Simulation summary

Q: What does r2SCAN give for CuIn2PSe2 [I-4m2]?
A: The formation energy per atom is -0.49 eV/atom.

Task: estimate the r2SCAN result for Y2Fe2In [Cmmm] (ε_biax = +1.6% in the (010) plane, all other strains zero).
Answer: calculated energy gap 0.00 eV

Task: estimate the vdW-DF-cx result for niobium diselenide [P6_3/mmc] (+3% uniaxial strain parallel to [1-100]).
Answer: calculated energy gap 0.00 eV
Measurements on unstrained NbSe2 (P-6m2) find a band gap of 0 eV (a metal, no gap).

Task: estimate the BEEF-vdW result for Ba2PtNi3 [R-3m].
Answer: density of states within about 0.2 eV of the Fermi energy 0.456 states/eV per atom

Task: estimate the r2SCAN result for AgCdSeF [P4/nmm].
Answer: volume 17.7 A^3/atom

Task: estimate the PBEsol result for TiFe3Ga2 [P4/mmm].
Answer: theoretical density 8.129 g/cm^3, mean nearest-neighbour (NN) spacing 2.491 Å, a-axis lattice constant 2.917 Å, c-axis length 8.517 Å and mean Ga-site bond distance (CN = 8) 2.499 Å

Q: What does LDA give for cubic Heusler Mn3Ga (under biaxial strain of +2% in the (111) plane)?
A: The density of states within about 0.2 eV of the Fermi energy is 1.141 states/eV per atom, the average band velocity magnitude at E_F is 1.598 10⁵ m/s, the maximum local spin moment is 2.033 Bohr magnetons, the MCA energy (positive for easy-axis anisotropy) is -0.005 meV atom⁻¹, the magnetocrystalline anisotropy constant K (K > 0 for an easy axis) is -0.074 MJ/m³ and the orbital moment m_orb of the most strongly magnetic element is 0.029 Bohr magnetons.
Experiment gives unstrained Mn3Ga (D0_22, I4/mmm) an ordered moment of 3.29 μB (for Mn, 2b site, total magnitude, tilted 21 deg from c-axis, neutron diffraction) and a magnetic anisotropy constant of 1 MJ/m³ (298 K).

Q: What does PBEsol+DMFT give for Mn3FePt4 [P4/mmm] (on the lattice of Mn3FeCo4)?
A: The largest persistent d-electron local moment in the paramagnet is 3.193 Bohr magnetons and the maximum short-time (τ = 0) d-shell moment is 3.411 Bohr magnetons.

Q: What does optPBE-vdW give for NbPtGa [P-62m] (remark: doubtful: it includes the strain energy of another functional's geometry)?
A: The formation energy per atom is -0.47 eV/atom.

Task: estimate the HSE06 result for Cd2SeTe [P3m1].
Answer: volume 32.1 A^3/atom

Q: What does MACE-MPA-0 (machine-learned potential) give for Ti3Ir2PdZnIn2 [Amm2]?
A: The polycrystalline shear modulus in the Voigt-Reuss-Hill approximation is 46.46 GPa, the aggregate Young's modulus Y (VRH) is 125.3 GPa, the VRH Poisson's ratio is 0.349, the longitudinal wave velocity of the polycrystalline aggregate is 4.405 km s⁻¹, the transverse wave speed c_T in a polycrystalline solid is 2.121 km s⁻¹ and the Debye temperature from elastic wave velocities is 278.2 K.

Q: What does PBEsol give for a sheet of MoReS4 (+4.5% biaxial strain in its plane)?
A: The calculated energy gap is 0.00 eV.

Q: What does LDA give for ScGa2AlN4 [Pm]?
A: The calculated lowest direct bandgap is 2.851 eV.

Task: estimate the r2SCAN result for LuInCu2Te4 [P2/m].
Answer: onset of the high-absorption region (α ≥ 10/μm) 1.609 eV, power reflection coefficient at 589 nm 37.74 %, index of refraction at 589 nm 3.754, Im(ñ) at 589 nm 1.232, index of refraction at 193 nm 1.430 and Im(ñ) at 193 nm 2.182

Task: estimate the HSEsol result for Ta2TiNb12 [I4/m].
Answer: density of states within about 0.4 eV of the Fermi energy 1.185 states/eV per atom

Task: estimate the PBEsol result for Ge3Si4C3 [Cm] (under biaxial strain of +1% in the (100) plane).
Answer: volume 14.3 A^3/atom